Simulation summary

crystal & space group & functional & theoretical band gap [eV] & experiment \\
\hline
K2InVBr6 & P-1 & HSE06 & 1.2 & - \\
Hg1 Se4 Sn1 Tl2 & I$\bar{4}$2m, #121 & GW (G0W0@r2SCAN) & 1.4 & band gap = 1.26 eV \\
Cu2 F7 Li3 & Cmc2$_{1}$, #36 & r2SCAN & 1.4 & - \\
In2 Se1 Te1 & P$\bar{6}$m2, #187 & GW (G0W0@r2SCAN) & 0.9 & - \\